- Sr9Ca17PbO27 (No. 160): r2SCAN meta-GGA average volume per atom 15.0 Å^3/atom
- Li32Ta31WO64 (No. 8): r2SCAN meta-GGA average volume per atom 9.5 Å^3/atom
- Lu8Y7CrO24 (No. 164): r2SCAN0 average volume per atom 14.2 Å^3/atom
- tetragonal double perovskite Sr2GaSbO6: r2SCAN+rVV10 average volume per atom 12.1 Å^3/atom
- Ag2CdGeS4 (Pmn21): r2SCAN meta-GGA average volume per atom 23.0 Å^3/atom
- fluorite-type mercuric fluoride: r2SCAN meta-GGA average volume per atom 14.2 Å^3/atom; vs experiment: volume 14.17 Å³/atom (diffraction)
- enargite-type copper thiophosphate: r2SCAN meta-GGA average volume per atom 17.1 Å^3/atom; vs experiment: volume 17.52 Å³/atom (diffraction)
- MgCd3Te4 (Amm2): r2SCAN meta-GGA average volume per atom 34.9 Å^3/atom
- CaNi6Ge4 (No. 187): r2SCAN meta-GGA average volume per atom 13.5 Å^3/atom
- BiSc3S6 (C2/c): r2SCAN+rVV10 average volume per atom 23.0 Å^3/atom
- lithium orthogermanate (No. 63): HSE06 hybrid DFT average volume per atom 9.5 Å^3/atom; vs experiment: volume 9.60 Å³/atom (diffraction)
- YAg16Ga8Al7Te32 (No. 82): HSEsol average volume per atom 30.1 Å^3/atom
- LuNi4B (No. 191): r2SCAN meta-GGA average volume per atom 11.8 Å^3/atom
- TiVO3 (No. 161): r2SCAN+U+rVV10 average volume per atom 10.3 Å^3/atom
- MnRu5Al4 (P4/mmm): r2SCAN meta-GGA average volume per atom 13.3 Å^3/atom
- BaHgSe2 (No. 26): r2SCAN+rVV10 average volume per atom 31.0 Å^3/atom; vs experiment: volume 30.76 Å³/atom (153 K, diffraction)